Calculated properties

[PET-OMat-S (machine-learned potential)] ScTaO4 (space group P-4m2): atomic volume = 10.8 A^3/atom
[PET-OMAD-S (machine-learned potential)] AgIn2Sn2 (space group I4/mmm), -1% uniaxial strain along [110]: atomic volume = 23.8 A^3/atom
[SevenNet-0+D3(BJ) (machine-learned potential)] monoclinic Ba₂BiTaO₆: atomic volume = 15.9 A^3/atom
[DFT (PBE)] CuInW₂O₈ (space group P2, #3), uniaxial [001] strain of -2%: atomic volume = 12.1 A^3/atom; vs experiment: unstrained CuInW2O8 (C2/c): volume = 11.68 Å³/atom (diffraction)